Calculated properties

crystal; symmetry; experiment; theory; result
Ca2SiSe4; No. 62; -; r2SCAN+rVV10; net magnetic moment 0.00 μB per atom
M-type lutetium tantalate; No. 15; -; Boltzmann equation in r2SCAN; "share of the lattice thermal conductivity that is tunnelling between modes at 300 K by the Boltzmann equation in r2SCAN 6.83 %; ratio of the best direction's lattice thermal conductivity to the worst's at 300 K by the Boltzmann equation in r2SCAN 1.60; lattice thermal conductivity in its worst direction at 300 K by the Boltzmann equation in r2SCAN 4.25 W/(m K); mean width of the phonons, as a share of their frequency, at 300 K by the Boltzmann equation in r2SCAN 2.26 %; mean lattice thermal conductivity in r2SCAN at 300 K 5.7 W/(m K)"
dreyerite (BVO); -; highest zone-centre phonon = 858 cm⁻¹ (Raman); r²SCAN; "highest vibration at Γ, without the longitudinal shift 877 cm⁻¹; strongest Raman line between 120 and 400 cm⁻¹ 362 cm⁻¹; scattering efficiency of the strongest Raman line between 120 and 400 cm⁻¹ 861.4 10⁻⁹ per cm and steradian; share of the strongest Raman line between 120 and 400 cm⁻¹ in the spectrum's area 27 %; scattering efficiency of all the Raman lines between 120 and 400 cm⁻¹, longitudinal ones aside 1186.0 10⁻⁹ per cm and steradian"
beta-Nb2C; P-31m; -; r²SCAN; bulk modulus 251 GPa